Calculated properties

When monoclinic Al3V2Nb [C2/m, monoclinic] is calculated with optB88-vdW, the volume is 15 Å³ per atom.

When monoclinic In3BiSe6 [Pm, monoclinic] is calculated with HSE06+D3(BJ), the mean electron mass is 0.35 electron masses.

When Zr2HfIn3 [P4/mmm] is calculated with DFT (LDA), the density of states within about 0.2 eV of the Fermi level is 0.627 states/eV per atom.

When rhombohedral TiSHBr [R3m, rhombohedral] is calculated with HSE06+D3, the density is 4.278 g/cm³, the mean distance to the nearest neighbour is 2.215 Å and the mean distance from Ti to its 3 nearest neighbours is 1.911 Å.

When CdZn3SeS3 [Amm2] is calculated with PET-MAD-S 1.6 (machine-learned potential), the volume is 22 Å³ per atom.

We ran DFT-r2SCAN on tau-MnAl [P4/mmm] (-2.4% biaxial strain in the (110) plane, other dimensions held) and found that its density of states within about 0.2 eV of the Fermi level is 0.476 states/eV per atom, its mean Fermi velocity is 5.570 10⁵ m/s, its spin polarisation near the Fermi level is -42.71 %, its largest spin moment on one atom is 2.739 μB, its energy relative to the unstrained cell is 13.44 meV/atom and its mean in-plane stress, positive in tension is -6.941 GPa. When unstrained MnAl (τ, P4/mmm) is measured, the ordered moment is 1.94 μB (for Mn).

We ran AM05 on orthorhombic AlZn3 [Cmmm, orthorhombic] and found that its volume is 14 Å³ per atom.

When Co2NiCdN [P4/mmm] (on the lattice of Co2NiZnN) is calculated with PET-OMat-S (machine-learned potential) (remark: without LO-TO splitting), the top optical phonon is 595 cm⁻¹.

We ran DFT-PBEsol on monoclinic ZnBeCd2S2Se2 [Pm, monoclinic] and found that its mean electron mass is 0.15 electron masses.

We ran SOGGA on tetragonal Ag4Si [I-42m, tetragonal] and found that its density of states within about 0.2 eV of the Fermi level is 0.123 states/eV per atom, its Drude plasma energy (mean over directions) is 3.280 eV, its Drude plasma energy (in the basal plane) is 3.147 eV, its Drude plasma energy (along c) is 3.532 eV, its resistivity times mean free path, ρλ (mean over directions) is 39.67 10⁻¹⁶ Ω m² and its resistivity times mean free path, ρλ (in the basal plane) is 42.12 10⁻¹⁶ Ω m².

We ran DFT-HSE06 on triclinic ordered MgAs0.5P3.5 [P1, triclinic] (-2% biaxial strain in the (001) plane) and found that its lattice constant a is 5.033 Å, its lattice constant b is 5.097 Å, its lattice constant c is 7.684 Å, its density is 2.896 g/cm³, its mean distance to the nearest neighbour is 2.268 Å and its shortest distance from As to its first shell of neighbours is 2.282 Å.

We ran DFT-r2SCAN on tetragonal Sn2Cu [I4/mcm, tetragonal] (on the lattice of AgSn2) (remark: without LO-TO splitting) and found that its top optical phonon is 89 cm⁻¹.

When In2GaBSbP3 [Pmm2] is calculated with PET-OMAD-S (machine-learned potential), the volume is 22 Å³ per atom.

We ran DFT-PBEsol on orthorhombic CdBeSSe [Pmm2, orthorhombic] and found that its static permittivity is 10.

We ran AM05 on NaLa2TlTe4 [P2/m] and found that its lowest optical phonon at the zone centre (negative if imaginary) is 35.63 cm⁻¹.

We ran DFT-r2SCAN on rhombohedral ZnCd3STe3 [R3m, rhombohedral] (+3% biaxial strain in the (11-20) plane, other dimensions held) and found that its theoretical band gap is 0.5 eV.

When RbY2InS4 [P-6m2] is calculated with DFT-PBEsol, the hole mass (harmonic mean over directions) is 0.841 m_e, the shear modulus (Hill average) is 27.06 GPa, the Young's modulus (Hill average) is 68.21 GPa, the elastic constant C11 is 83.54 GPa and the elastic constant C12 is 28.95 GPa.

We ran QSGW on trigonal ordered In0.5Al0.5P [P3m1, trigonal] (-2.25% uniaxial strain along [0001], other dimensions held) and found that its theoretical band gap is 2.5 eV. In the lab, In0.5Al0.5P (zincblende random alloy, F-43m) shows a smallest direct gap of 2.6 eV (film, low-temperature optical absorption).

When orthorhombic Al4CdSr [Cmmm, orthorhombic] is calculated with SevenNet-l3i5 (machine-learned potential), the volume is 23 Å³ per atom.

When trigonal ZnSe [P3m1, trigonal] (on the lattice of ZnS) is calculated with DFT-r2SCAN (remark: without LO-TO splitting), the top optical phonon is 294 cm⁻¹. Experiment gives unstrained ZnSe (zinc blende, F-43m) a highest zone-centre phonon of 205 cm⁻¹ (powder, 300 K, Raman scattering).

We ran DFT-r2SCAN on CaAuGe [P-6m2] and found that its lowest optical phonon at the zone centre (negative if imaginary) is 98.64 cm⁻¹.

We ran DFT (LDA) on ZrTe [P-6m2] (+2.4% biaxial strain in the (10-10) plane) and found that its density of states within about 0.2 eV of the Fermi level is 0.130 states/eV per atom, its energy relative to the unstrained cell is 15.72 meV/atom and its mean in-plane stress, positive in tension is 4.514 GPa.

When orthorhombic Pb2Y [Cmcm, orthorhombic] (+1.5% biaxial strain in the (100) plane) is calculated with DFT-PBEsol, the volume is 28 Å³ per atom. As measured, unstrained Pb2Y (Cmcm) has a volume of 27.77 Å³/atom (diffraction).

We ran SevenNet-l3i5 (machine-learned potential) on hexagonal ordered Na0.5Li0.5Se [P-6m2, hexagonal] and found that its lowest optical phonon at the zone centre (negative if imaginary) is 58.03 cm⁻¹.

We ran DFT-r2SCAN on monoclinic GaCr2C [C2/m, monoclinic] and found that its theoretical band gap is 0.0 eV. Experiment gives GaCr2C (Cr2AlC type, P63/mmc) a band gap of 0 eV (a metal, no gap).

When BiCuHfS4 [Imma] is calculated with PET-OMAD-S (machine-learned potential), the volume is 21 Å³ per atom.

When rhombohedral Ta2BaAs2O11 [R-3m, rhombohedral] (+1.2% biaxial strain in the (11-20) plane) is calculated with CAM-B3LYP, the theoretical band gap is 7.6 eV.

When monoclinic Ga3V2Nb [C2/m, monoclinic] is calculated with DFT-HSE06, the volume is 15 Å³ per atom.

We ran r2SCAN+rVV10 on rhombohedral AlSc2In2N5 [R3m, rhombohedral] (remark: doubtful: it includes the strain energy of another functional's geometry) and found that its energy of formation is -1.2 eV per atom.

When orthorhombic MgRb2I3Cl [Immm, orthorhombic] is calculated with AK13, the mean electronic relative permittivity is 2.663 and the long-wavelength refractive index (mean over directions) is 1.632.

We ran DFT-PBEsol on cubic ordered Rb1.25Li0.75O [P-43m, cubic] and found that its volume is 20 Å³ per atom.

When TiS2 [P63mc] (+1.6% biaxial strain in the (0001) plane) is calculated with LDA (VWN) (remark: doubtful: the gap is so narrow that the bands may be crossed or inverted), the theoretical band gap is 0.1 eV. Experiment gives unstrained TiS2 (P-3m1) a band gap of 0.2 eV (approximate, degenerate semiconductor).